Computed values

Within rigid-ion Morse (force field), SnSiO4 (space group P2) (remark: without LO-TO splitting) is found to have a highest-frequency Γ mode without LO–TO splitting of 1005 cm-1.
chalcopyrite LiInTe2 (space group I-42d) (+3% biaxial strain parallel to (001)) was studied in SevenNet-l3i5 (machine-learned potential), where its V/N equals 35.0 A^3/atom.
Hf2Ti3N5 (space group I4/mmm) was studied in LDA, where its density of states within about 0.2 eV of the Fermi energy equals 0.412 states/eV per atom.
Within PBEsol, Fe5Co4Pt (space group P4/mmm) is found to have a V/N of 11.5 A^3/atom.
Within PBE+U, SrLaCrO4 (space group P212121) is found to have a ΔH_f of -3.08 eV per atom.
Ba3SrNb2O9 (space group P63/mmc) was studied in CHGNet 0.3.0 (machine-learned potential), where its V/N equals 17.3 A^3/atom. In experiments on Ba3SrNb2O9 (P63/mmc), the volume is 16.33 Å³/atom (diffraction).
Within LDA, InAl2GaS6 (space group R3) (+2.4% biaxial strain parallel to (11-20)) is found to have an electron effective mass m* of 0.14 m_e.
Hf3S5Se (space group P3m1) was studied in PBE+D3(BJ) (remark: without LO-TO splitting), where its highest-frequency Γ mode without LO–TO splitting equals 329 cm-1.